Calculated properties

We ran DFT-HSE06 on orthorhombic GeCu₂O₄ (Fddd) (+2% biaxial strain in the (110) plane, other dimensions held) and found that its net magnetization is 0.00 Bohr magnetons per atom.
We ran MS-PBEl on orthorhombic hafnium aluminum silicide Hf₂AlSi₂ (Immm) and found that its cell volume per atom is 16.6 Å³ per atom.
When tetragonal Ni₂CuIn intermetallic (I-4m2) is calculated with LDA (VWN), the DOS within ~0.2 eV of EF is 0.577 states/eV per atom and the average band velocity magnitude at EF is 4.955 10⁵ m/s.
When SrCaNCl (R3m) is calculated with PET-MAD-S 1.6+D3(BJ) (machine-learned potential), the cell volume per atom is 20.7 Å³ per atom.
We ran DFT-HSE06 on orthorhombic Ga₂Al₃N₄P (Imm2) (remark: doubtful) and found that its hole effective mass mh* harmonically averaged over directions is 0.385 m_0.
When rhombohedral scandium yttrium aluminum nitride Sc₄YAl₃N₈ (R3m) is calculated with DFT-HSE06, the electron band mass is 0.36 m_0.
We ran MS0 on trigonal Hg₃Mg₃S₄Te₂ (P3m1) and found that its cell volume per atom is 27.7 Å³ per atom.
We ran DFT-PBEsol on tetragonal rubidium nickel bromide Rb₂NiBr₅ (I4mm) (on the lattice of Cs2NiBr5) and found that its average nearest-neighbor distance ⟨dNN⟩ is 2.687 Å and its average distance from the Rb site to its 10 nearest neighbors is 3.692 Å.
We ran DFT-r2SCAN on hexagonal scandium palladium silicide ScPdSi (P-6m2) (remark: doubtful) and found that its intrinsic resistivity at 300 K is 35.4 μΩ cm.
We ran DFT-PBEsol on hexagonal Ba₃BSbO₃ (P6₃/mmc) and found that its electron band mass is 0.85 m_0.
We ran SG4 on cubic cesium rubidium phosphide CsRb₂P (Fm-3m) (on the lattice of CsRb2As) (remark: without LO-TO splitting) and found that its ω_max(Γ) is 92 cm⁻¹.
We ran DFT-PBEsol on monoclinic magnesium sesquicarbide (C2/m) (remark: without LO-TO splitting) and found that its ω_max(Γ) is 1720 cm⁻¹.
When tetragonal calcium scandium oxide Ca₃Sc₂O₆ (I4/mmm) is calculated with vdW-DF2, the cell volume per atom is 14.5 Å³ per atom.
When Ba2Sr2Ti2Te7Se (P1) is calculated with DFT-PBEsol (remark: doubtful), the one-third of the trace of the high-frequency dielectric tensor is 8.510 and the zero-frequency electronic refractive index (directional average) is 2.917.
We ran DFT-PBEsol on PbCdSn2Te4 (P2/m) (-1.6% uniaxial strain along [001]) and found that its cell volume per atom is 30.5 Å³ per atom.
We ran DFT-r2SCAN on tetragonal zinc gadolinium platinum germanide ZnGdPtGe₂ (I-4m2) (on the lattice of MgGdPtGe2) and found that its calculated bandgap is 0.00 eV.
We ran DFT-PBEsol on orthorhombic ordered HgS₀.₂Te₀.₈ (Imm2) (remark: without LO-TO splitting) and found that its ω_max(Γ) is 238 cm⁻¹.
When CdMgTe2 (P4/mmm) is calculated with DFT-r2SCAN, the lowest q = 0 optical phonon frequency ν_opt (minus sign if imaginary) is 36.41 cm⁻¹.
We ran r2SCAN+SOC on cubic francium thallium indium bromide Fr₂TlInBr₆ (Fm-3m) and found that its hole effective mass mh* harmonically averaged over directions is 0.611 m_0.
We ran GW (G0W0 from PBE) on orthorhombic indium oxide (Pbcn) (+0.75% uniaxial strain along [010]) and found that its calculated Eg^dir is 1.827 eV. Measurements on unstrained In2O3 (Ia-3) find a band gap of 2.93 eV (single crystal, photoelectron spectroscopy).
We ran DFT-HSE06 on AgNi2VS4 (P-42m) and found that its formation energy is -0.75 eV per atom.
When MoTaC2 (P63/mmc) is calculated with DFT-r2SCAN, the formation energy is -0.25 eV per atom.
We ran PET-MAD-S 1.6+D3(BJ) (machine-learned potential) on orthorhombic sodium alanate (Cmcm) and found that its lowest q = 0 optical phonon frequency ν_opt (minus sign if imaginary) is 46.24 cm⁻¹.
We ran r2SCAN+SOC on cubic ordered MgZn₀.₂₅Cd₀.₇₅Ga (P-43m) and found that its formation energy is -0.01 eV per atom.